gamma-TiAl in P4/mmm was studied in r2SCAN, where its density equals 3.87 g/cm³, its energy above competing phases equals -21 meV/atom, its cohesive energy equals 4.58 eV/atom and its states at Fermi level equals 0.78 per eV per atom. As measured, TiAl (L1_0, P4/mmm) has a density of 3.89 g/cm³ and a cohesive energy of 4.51 eV per atom.
tetragonal Zr$_2$AgH$_2$ in I4/mmm was studied in r2SCAN, where its energy of formation equals -0.34 eV per atom.
trigonal Cs$_2$HfF$_6$ in P$\bar{3}$m1 was studied in HSE06, where its computed band gap equals 9.68 eV.
orthorhombic Rb$_2$AgTaS$_4$ in Fddd was studied in DD-r2SCANH with spin-orbit coupling, where its computed band gap equals 4.45 eV.
L10 PtHg was studied in r2SCAN, where its energy of formation equals -0.01 eV per atom.
Within HSE06, on the structure from r2SCAN, cubic K$_3$CoF$_6$ in Fm$\bar{3}$m is found to have an electronic permittivity in HSE06 of 2.09.
Within PET-OMat, Reuss's bound at 300 K (on a structure that the potential relaxed and DFT didn't), ScAs in Fm-3m is found to have a Reuss bulk modulus at 300 K by a learned potential of 80 GPa.
Within r2SCAN+rVV10, rhombohedral RbLuSe$_2$ in R$\bar{3}$m is found to have a density of 5.98 g/cm³, an energy above competing phases of -189 meV/atom and a cohesive energy of 4.66 eV/atom.
hexagonal CaBeGe in P$\bar{6}$m2 was studied in r2SCAN, where its volume equals 19.5 Å³ per atom.
α-Mg was studied in r2SCAN, where its density equals 1.80 g/cm³, its energy above competing phases equals -1 meV/atom, its cohesive energy equals 1.71 eV/atom and its states at Fermi level equals 0.35 per eV per atom. In experiments on it, the density is 1.7 g/cm³ (hexagonal) and the cohesive energy is 36 kcal/mol (0 K, sublimation energy).
Within Boltzmann equation in r2SCAN, marcasite-type OsP$_2$ is found to have a mean lattice thermal conductivity at 300 K by the Boltzmann equation in r2SCAN of 39.09 W/(m K), a ratio of the lattice thermal conductivity in r2SCAN at 300 K in the best direction to that in the worst of 1.1, a lattice thermal conductivity in r2SCAN at 300 K in the worst direction of 37.71 W/(m K) and a mean width of the phonons, as a share of their frequency, at 300 K by the Boltzmann equation in r2SCAN of 0.5 %.
α-HfNBr was studied in HSE06, where its computed band gap equals 3.23 eV.
cubic Cs$_2$KYCl$_6$ in Fm$\bar{3}$m was studied in HSE06, where its computed band gap equals 6.62 eV.
monoclinic YOBr in C2/m was studied in r2SCAN+D4, where its density-of-states mass of the electrons equals 3.90 mₑ, its electrons' least distance to the next band, among the states near their edge equals 0.03 eV, its electron mass in the lightest direction equals 1.10 mₑ, its electron mass in the heaviest direction equals 6.99 mₑ, its electrons' distance to the next band at their edge equals 0.14 eV and its density-of-states mass of the holes equals 3.82 mₑ.
rhombohedral K$_4$BeP$_2$ in R$\bar{3}$m was studied in r2SCAN+rVV10, where its lattice thermal conductivity in its worst direction at 300 K by the Boltzmann equation in r2SCAN equals 1.53 W/(m K), its mean width of the phonons, as a share of their frequency, at 300 K by the Boltzmann equation in r2SCAN equals 4.0 %, its ratio of the best direction's lattice thermal conductivity to the worst's at 300 K by the Boltzmann equation in r2SCAN equals 1.14, its free path beyond which half of the heat is carried at 300 K by the Boltzmann equation in r2SCAN equals 14.3 nm, its mean lattice thermal conductivity with one isotope of each element at 300 K by the Boltzmann equation in r2SCAN equals 1.68 W/(m K) and its lattice thermal conductivity in its best direction at 300 K by the Boltzmann equation in r2SCAN equals 1.75 W/(m K).
rhombohedral KSbS$_2$ in R$\bar{3}$m was studied in r2SCAN+rVV10, where its density-of-states mass of the electrons equals 0.43 mₑ, its electron mass in the lightest direction equals 0.20 mₑ, its electron mass in the heaviest direction equals 2.69 mₑ, its electrons' distance to the next band at their edge equals 1.28 eV, its density-of-states mass of the holes equals 12.11 mₑ and its hole mass in the lightest direction equals 0.90 mₑ.
Within HSE06, double perovskite Sr$_2$AlNbO$_6$ is found to have a computed band gap of 4.51 eV.
Within r2SCAN, cubic K$_2$SiF$_6$ in Fm$\bar{3}$m is found to have a volume of 14.4 Å³ per atom. Experimentally, it has a volume of 14.99 Å³/atom (diffraction).
Within r2SCAN, trigonal K$_2$GeF$_6$ is found to have a computed least direct gap of 7.29 eV.
orthorhombic FeBi$_2$ in Pnnm was studied in r2SCAN, where its volume equals 25.2 Å³ per atom.
CaCeHg2 in Fm-3m was studied in r2SCAN, where its largest atomic moment equals 1.04 μB and its size of the spin polarisation at Fermi level equals 0.0 %.
trigonal Rb$_2$GeF$_6$ was studied in r2SCAN+rVV10, where its energy of formation equals -3.06 eV per atom.
Within r2SCAN+rVV10, rhombohedral LuInSe$_2$ in R$\bar{3}$m is found to have a net moment of 0.00 μB per atom.
Within r2SCAN with independent particles and HSE06's gap, at long wavelengths, trigonal YAgCdP$_2$ in P3m1 (gap: HSE06, wavelength: 589, thickness: 500) is found to have a long-wave refractive index by independent particles of 3.57 and a long-wave birefringence by independent particles of 0.054.